1. Mn2OS (#166), magnetic ordering: ferromagnetic: DFT-PBEsol length of lattice vector a 3.238 Å, unit-cell parameter c 16.18 Å, crystallographic density Dx 5.356 g/cm^3, avg. NN distance rNN 2.249 Å
2. In2GaPAs2 (#156), +2% axial strain in the [0001] direction: DFT-PBE strain energy per atom 3.330 meV atom⁻¹, uniaxial stress (tension positive) 1.968 GPa
3. Ge2Si (#63): DFT-PBEsol cell volume per atom 22.5 Å3/atom
4. PtPdNi2Ge4 (#6), -3.6% axial strain in the [010] direction: DFT-PBEsol calculated energy band gap 0.00 eV
5. rock-salt vanadium carbide, +2% biaxial (001) strain at constant perpendicular cell length: DFT-PBEsol min. optical phonon freq. at Γ (imag. as negative) 508.2 cm⁻¹
6. Ge2SiN4 (#11), +1% axial strain in the [001] direction: DFT-PBE length of lattice vector a 7.938 Å, b-axis lattice constant 3.044 Å, unit-cell parameter c 8.055 Å, crystallographic density Dx 4.517 g/cm^3, avg. NN distance rNN 1.791 Å, shortest Ge–neighbor distance in the first coordination shell 1.843 Å
7. GeSc2S2Te2 (#44): DFT-HSE06 calculated energy band gap 0.79 eV
8. Mo4SSe7 (#8), +2.4% (100) biaxial strain: GFN1-xTB (tight binding) me* 0.93 m_0
9. Ga4Se3S (#8): r²SCAN+D3(BJ) formation energy from the elements -0.71 eV atom⁻¹
10. Sc3TaO7 (C2221): MACE-MPA-0 (machine-learned potential) cell volume per atom 12.0 Å3/atom
11. Si (I-43m), at 1 GPa: spline MEAM (force field) cell volume per atom 21.7 Å3/atom; vs measured: Si (Fd-3m) at ambient pressure: volume = 20.02 Å³/atom (298 K, diffraction)
12. HfTiSi4 (#38), +2% axial strain in the [100] direction: DFT-PBEsol cell volume per atom 15.1 Å3/atom
13. SnTiO3 (#38), external pressure of 5 GPa: DFT-PBEsol length of lattice vector a 3.821 Å, b-axis lattice constant 5.534 Å, unit-cell parameter c 5.639 Å, crystallographic density Dx 5.976 g/cm^3, avg. NN distance rNN 1.926 Å, longest Sn–neighbour distance in the first coordination sphere 2.474 Å
14. Ta (Im-3m): DFT-r2SCAN cell volume per atom 18.1 Å3/atom; vs measured: volume = 18.06 Å³/atom (diffraction)
15. LiCuCl2 (#123): PET-OMat-S (machine-learned potential) formation energy from the elements -0.86 eV atom⁻¹
16. GaInBN3 (#156): DFT-PBE hole effective mass (harmonic mean over directions) 0.353 m_0
17. NbVC (#156), +1.5% (11-20) biaxial strain: DFT-PBE D(E) averaged from about 0.2 eV below to about 0.2 eV above EF 0.551 states/eV per atom
18. BiTeCl (P63mc), +2% biaxial strain in the (0001) plane, other dimensions held: DFT (LDA) strain energy per atom 4.678 meV atom⁻¹, direction-averaged in-plane stress σip (positive for tension) 1.461 GPa
19. SiGe (#156): mBJ calculated energy band gap 0.88 eV; vs measured: Si0.5Ge0.5 (alloy, amorphous): optical gap = 1.45 eV (film, hydrogenated a-Si,Ge:H, about 50 at.% Ge, glow discharge, Tauc plot)
20. TaNb2C3 (#8): DFT-r2SCAN formation energy from the elements -0.60 eV atom⁻¹
21. TaW (#65): DFT-PBEsol D(E) averaged from about 0.2 eV below to about 0.2 eV above EF 0.705 states/eV per atom, mean carrier speed at the Fermi energy 6.672 10⁵ m/s, arithmetic mean of the Voigt and Reuss shear moduli 81.81 GPa, Hill-averaged Young's modulus 222.3 GPa, Poisson's ratio (Voigt–Reuss–Hill average) 0.358, isotropic aggregate VP 4.494 km s⁻¹
22. Zn4Si3GeN8 (#1): DFT-PBEsol cell volume per atom 10.5 Å3/atom
23. AuAg2In2 (#41): LAK calculated energy band gap 0.00 eV
24. WTi2VO8 (#47), -1.5% axial strain in the [100] direction: SCAN magnetic moment per atom 0.17 μB per atom
25. TiAl (P-6m2): DFT-PBE magnetic moment per atom 0.02 μB per atom
26. Rb2Na2PCl (R-3m): DFT-PBE formation energy from the elements -0.64 eV atom⁻¹
27. laitakarite (Bi4Se3), +1.6% biaxial (0001) strain at constant perpendicular cell length: PET-OMAD-S+D3(BJ) (machine-learned potential) strain energy per atom 4.510 meV atom⁻¹, direction-averaged in-plane stress σip (positive for tension) 1.579 GPa
28. weberite-type Y3TaO7 (#20), -1% axial strain in the [010] direction: CHGNet 0.3.0 (machine-learned potential) cell volume per atom 13.7 Å3/atom; vs measured: unstrained Y3TaO7 (C2221): volume = 13.17 Å³/atom (diffraction)
29. cubic cesium lead bromide (#221), [001], [110] shear strain component = +5.4%: GW (G0W0 from LDA) calculated energy band gap 2.39 eV
30. cubic gallium nitride, +1.2% (110) biaxial strain: HSE06@PBE calculated energy band gap 2.81 eV; vs measured: unstrained GaN (zincblende, F-43m): band gap = 3.3 eV (0 K)
31. CdZn3Se3Te (#25): PET-OMAD-S+D3(BJ) (machine-learned potential) min. optical phonon freq. at Γ (imag. as negative) 42.61 cm⁻¹
32. HfMn6Sn6 (#191), AFM, alternating (0001) planes: DFT-PBEsol D(E) averaged from about 0.4 eV below to about 0.4 eV above EF 0.689 states/eV per atom, highest spin magnetic moment among all atomic sites 2.276 μB, ΔE vs. FM start 40.31 meV per Mn atom; vs measured: HfMn6Sn6 (P6/mmm): ordered moment = 2.18 μB (powder, for Mn, 2 K, neutron diffraction)